{"compound": "GaB3N4", "space_group": "P-43m", "method": "RPA@r2SCAN", "mixing energy relative to BN and GaN in the F-43m structure [meV/atom]": 353.4}
{"compound": "Ti3Ir2Pt", "space_group": "P4/mmm", "system": "-1.2% biaxial strain in the (001) plane", "method": "HISS+SOC", "cell volume per atom [Å³ per atom]": 15}
{"compound": "Sn2Rh", "space_group": "Fm-3m", "method": "MACE-MPA-0 (machine-learned potential)", "cell volume per atom [Å³ per atom]": 22, "observed": "Sn2Rh (I4/mcm): volume = 19.37 Å³/atom (diffraction)"}
{"compound": "CuPt", "space_group": "Pm-3m", "method": "EAM (force field)", "remark": "without LO-TO splitting", "ω_max(Γ) [cm^-1]": 212}
{"compound": "ZnBe2Se2Te", "space_group": "I-4m2", "method": "HSE06", "cell volume per atom [Å³ per atom]": 21}
{"compound": "ordered ZnSiPSb0.5As0.5", "space_group": "P1", "method": "DD-r2SCANH", "theoretical band-gap energy [eV]": 1.5}
{"compound": "ordered In0.5Ga0.5S0.5Se0.5", "space_group": "P63mc", "system": "+2.25% shear strain between [1-100] and [0001]", "method": "HSE06+D3", "theoretical minimum direct band gap [eV]": 1.651, "strain energy [meV/atom]": -0.331, "shear stress τ [GPa]": 0.092}
{"compound": "MoVTi2C4", "space_group": "R3m", "method": "WC", "electronic density of states near the Fermi level (within about 0.2 eV) [states/eV per atom]": 0.458}